α-Zr (space group P63/mmc); PET-MAD-S 1.6 (machine-learned potential); bulk modulus B0: 83 GPa [observed: bulk modulus 95.3 GPa (polycrystal, ultrasonic interferometry)]
MgCdZn₂S₄ (space group P3m1), +1% biaxial strain in the (0001) plane, other dimensions held; mBJ; theoretical VBM–CBM gap: 3.34 eV
SnGeSb4Te8, sheet, +2% uniaxial strain along a shortest lattice vector; GGA-PBEsol; ionization potential (IP): 4.78 eV
MgZn (space group Pm-3m), on the lattice of AgZn; DFT-LDA; N(E) within ~0.2 eV of EF: 0.282 states/eV per atom; ⟨vF⟩: 12.63 10⁵ m/s
Pb2Si3C4Ge (space group R3m); r²SCAN (remark: doubtful: it includes the strain energy of another functional's geometry); heat of formation: 0.43 eV per atom
W₂TeO₉ (space group Cmmm); GGA-PBEsol (remark: doubtful); orientationally averaged effective hole mass (harmonic average): 1.693 m0
BaCaTi₂O₆ (space group P4/mmm), +3.6% shear strain between [110] and [001]; r²SCAN+D3(BJ)-ATM (remark: doubtful); orientationally averaged effective hole mass (harmonic average): 1.234 m0
YHg (space group Pm-3m), -1% biaxial strain in the (001) plane; vdW-DF-cx; N(E) within ~0.2 eV of EF: 1.173 states/eV per atom; ⟨vF⟩: 3.076 10⁵ m/s; ΔE vs. the undeformed cell: 1.162 meV/atom; average in-plane normal stress (+ tensile, − compressive): -0.653 GPa
Si₂GeN₄ (space group P2₁/m), -2% uniaxial strain along [100]; DFT-LDA; longest Ge–X distance (X = first-shell neighbor): 1.832 Å; average lateral strain: 0.572 %
K₂SbNbO₆ (space group Pmm2), -3% biaxial strain in the (100) plane; r²SCAN; electron band mass: 0.28 m0
K2Na2OI2 (space group I4/mmm), +1.8% shear strain between [100] and [001]; SevenNet-l3i5 (machine-learned potential); ΔE vs. the undeformed cell: 0.173 meV/atom; shearing stress (τ): 0.097 GPa
Ag6PAs (space group P4/mmm); PET-OMAD-S (machine-learned potential); single-crystal elastic constant C44: 32.31 GPa